Simulation summary

Q: What does r2SCAN+rVV10 give for SrCa2O3 (P-3m1) (P = 6 GPa)?
A: The V/N is 14.0 Å3/atom.

Task: estimate the DFT-PBEsol result for InRhPdZn (F-43m).
Answer: formation energy from the elements -0.47 eV atom⁻¹

Task: estimate the MACE-MPA-0 (machine-learned potential) result for Co5Al4Pb (P4/mmm) (remark: doubtful: the cell is unstable against strain in DFT).
Answer: elastic modulus C11 252.7 GPa, elastic modulus C12 107.3 GPa, elastic modulus C13 89.96 GPa, elastic modulus C33 184.9 GPa and elastic modulus C44 -109.5 GPa

Task: estimate the DFT-r2SCAN result for Mg2SnGeS6 (R3) (remark: doubtful).
Answer: effective mass of electrons 0.66 m0

Measurements on unstrained Au (Fm-3m) find a plasma energy of 8.6 eV (Drude model).
Q: What does DFT-r2SCAN give for face-centered cubic Au (+2% [110] uniaxial strain)?
A: The electronic DOS in a window of about ±0.2 eV centered on the Fermi energy is 0.270 states/eV per atom, the average vF is 14.26 10⁵ m/s, the direction-averaged Drude plasma frequency is 9.134 eV, the orientationally averaged ρλ figure of merit is 8.539 10⁻¹⁶ Ω m² and the axial stress under uniaxial loading (tensile positive) is 1.350 GPa.

Q: What does vdW-DF3-opt2 give for HfNbO4 (I-4m2)?
A: The V/N is 13.6 Å3/atom.

Q: What does DFT-PBEsol give for zinc-blende BeS (F-43m) (+1% uniaxial strain along [001])?
A: The V/N is 14.2 Å3/atom.

Q: What does DFT-HSE06 give for RbSrTlCl6 (P312) (lattice fixed to that of CsSrTlCl6)?
A: The theoretical min. direct gap is 3.821 eV.

Task: estimate the rVV10 result for InGeCrF6 (P3).
Answer: effective mass of electrons 1.44 m0

Q: What does DFT-r2SCAN give for Ir5In (P-62m)?
A: The out-of-plane (c-axis) ρλ product is 10.05 10⁻¹⁶ Ω m².

When Al0.8Sc0.2N (alloy, P63mc) is measured, the band gap is 5.0 eV (film, absorption edge from spectroscopic ellipsometry).
Task: estimate the MS2 result for ScAl4N5 (I-4m2).
Answer: theoretical bandgap energy 2.81 eV

Task: estimate the DFT (LDA) result for Sr4PbTe5 (I4/m).
Answer: V/N 34.4 Å3/atom

Q: What does DFT-PBEsol give for V4Pt (R-3m)?
A: The V/N is 13.2 Å3/atom.

Q: What does PBEsol+D3(BJ) give for LuCuGa (P63/mmc)?
A: The electronic DOS in a window of about ±0.2 eV centered on the Fermi energy is 0.532 states/eV per atom.

Q: What does SevenNet-0 (machine-learned potential) give for HfNiCuSi2 (I-4m2)?
A: The formation energy from the elements is -0.62 eV atom⁻¹.

Task: estimate the SevenNet-0 (machine-learned potential) result for VCrNi8 (P4/m) ((001)-plane biaxial strain: -1.2%).
Answer: strain energy Es 1.680 meV/atom and mean in-plane stress (negative in compression) -2.167 GPa

Q: What does MACE-MPA-0 (machine-learned potential) give for Ti2TaGe (Fm-3m)?
A: The V/N is 15.6 Å3/atom.

Task: estimate the DFT-r2SCAN result for K2AuAs (Cmcm) (remark: doubtful).
Answer: reciprocal of the direction-averaged inverse hole effective mass 1.477 m0

Task: estimate the PET-OMAD-S (machine-learned potential) result for Y2W2S9 (P-1).
Answer: frequency of the lowest Γ-point optical mode (negative values denote imaginary frequencies) 40.26 cm-1

Task: estimate the SevenNet-l3i5 (machine-learned potential) result for ScHgGaAl (Pmmm) (remark: without LO-TO splitting).
Answer: highest-frequency Γ mode without LO–TO splitting 210 cm-1

Q: What does DFT-PBEsol give for CoPt2Al4 (R-3m) ((0001)-plane biaxial strain: +2.4%) (remark: without LO-TO splitting)?
A: The highest-frequency Γ mode without LO–TO splitting is 348 cm-1.

Q: What does PET-OMat-S (machine-learned potential) give for Nb2RuCo (P4/mmm)?
A: The B0 is 199 GPa.

Task: estimate the DFT-r2SCAN result for LiCuGa2Se4 (I-4) (+0.75% [110] uniaxial strain).
Answer: strain energy Es 0.260 meV/atom and axial stress under uniaxial loading (tensile positive) 0.490 GPa

Q: What does DFT-PBEsol give for Ti6In2N (P4/mmm) (remark: without LO-TO splitting)?
A: The highest-frequency Γ mode without LO–TO splitting is 601 cm-1.

Task: estimate the SOGGA result for cubic AlN (F-43m) (-1.5% [111] uniaxial strain).
Answer: strain energy Es 3.115 meV/atom and axial stress under uniaxial loading (tensile positive) -6.229 GPa

Task: estimate the PET-MAD-S 1.6 (machine-learned potential) result for TaRhCu2 (I4/mmm).
Answer: formation energy from the elements -0.21 eV atom⁻¹

Task: estimate the DFT-PBEsol result for Ga3PAsN (Imm2).
Answer: Debye temperature (elastic) 410.1 K

Q: What does DFT-PBEsol give for RuNiCuAl3 (Amm2)?
A: The formation energy from the elements is -0.36 eV atom⁻¹.

Task: estimate the DFT-PBEsol result for BeInAlSeS3 (P1).
Answer: theoretical bandgap energy 1.99 eV

Task: estimate the DFT-PBEsol result for CsCl-type PdCu.
Answer: elastic modulus C44 105.7 GPa and VRH Poisson's ratio 0.368

Task: estimate the DFT-r2SCAN result for Cd2Zn4Se4STe (P1).
Answer: static εr 9.7

Task: estimate the DFT-r2SCAN result for LaRu2Si2N (I4/mmm) (-1.5% [110] uniaxial strain) (remark: without LO-TO splitting).
Answer: highest-frequency Γ mode without LO–TO splitting 962 cm-1